First-principles data

With HSE06@PBE, we obtain for C₆PbSi₅ (101̄0) (space group P31m, No. 157) (14.4-Å-thick slab) a theoretical minimum vertical band gap of 2.782 eV.
Calculations on a neutral vacancy on the oxygen sublattice (next to 2 Zr) in ordered Hf₀.₂₅Zr₀.₇₅O₂ (space group I4̄2m, No. 121) (24-atom supercell) with GGA-PBEsol yield a theoretical largest spacing between adjacent energy levels near the Fermi level of 2.549 eV and a theoretical energy gap between occupied and unoccupied states of 0.932 eV.
With HSE06@PBE, we obtain for a sheet of LaBiO2I2 (space group P4mm) (1 layer) (remark: doubtful) an ionization potential of 6.96 eV.
With r²SCAN, we obtain for a (100) slab of titanium monosilicide (TiSi) (space group Cmmm, No. 65) (5.5-Å-thick slab) an E_vac − E_F of 3.98 eV.
When bulk CdS (P63mc) is measured, the band gap is 2.42 eV (bulk). With GGA-PBEsol, we obtain for wurtzite cadmium sulfide (101̄0) (space group P6₃mc, No. 186) (3.6-Å-thick slab) a theoretical minimum vertical band gap of 1.962 eV.
With HSE06@PBE, we obtain for a (110) slab of aluminum tantalate (AlTaO₄) (space group I4₁md, No. 109) (6.9-Å-thick slab) an EA of 3.78 eV.
With r2SCAN+SOC, we obtain for a neutral vacancy on the hafnium sublattice in As₂Hf₃S₃ (space group P6̄2m, No. 189) (24-atom supercell, referenced to the pure elements) (remark: doubtful: it includes the strain energy of another functional's geometry) an E_form of 5.17 eV.
When bulk HfO2 (monoclinic, P21/c) is measured, the smallest direct gap is 5.61 eV (powder, 300 K, diffuse reflectance). Calculations on monoclinic hafnium oxide (010) (space group P2₁/c, No. 14) (7.7-Å-thick slab) with HSE06@PBE yield a theoretical minimum vertical band gap of 3.347 eV.